Calculated properties

Formula & Space group & Functional & Remark & Calculated E_gap [eV] & experimental value \\
\hline
NaCsS & P4/nmm & DFT-HSE06 & - & 3.6 & - \\
tetragonal BTO & P4mm & DD-r²SCANH with spin-orbit coupling & - & 3.9 & band gap = 3.2 eV (tetragonal) \\
SnGa4O8 & C2/m & r²SCANh & - & 3.9 & - \\
CrGeO4 & Cmmm & DFT-HSE06 & - & 0.0 & - \\
NaCdBi & Pnma & r²SCAN+rVV10 & - & 0.0 & - \\
magnesium tetraphosphide (MgP4) & P21/c & evGW0 & - & 1.5 & - \\
Cu2CdGeTe3Se & Cm & DFT-HSE06 & - & 0.7 & - \\
AlMg2CuSe4 & I-42m & DFT-HSE06 & - & 2.7 & - \\
MoSmO4F & P21/c & DFT-HSE06 & 4f levels left out & 5.5 & - \\
L21 TiFe2Si & - & r²SCAN+rVV10 & - & 0.8 & TiFe2Si (full Heusler L2_1, Fm-3m): band gap = 0.4 eV (film, 300 K, optical absorption) \\
In2MgCu2S5 & Cm & DFT-r2SCAN & - & 0.4 & - \\
AlIn2As3 & I-4m2 & r²SCAN+rVV10 & - & 0.8 & - \\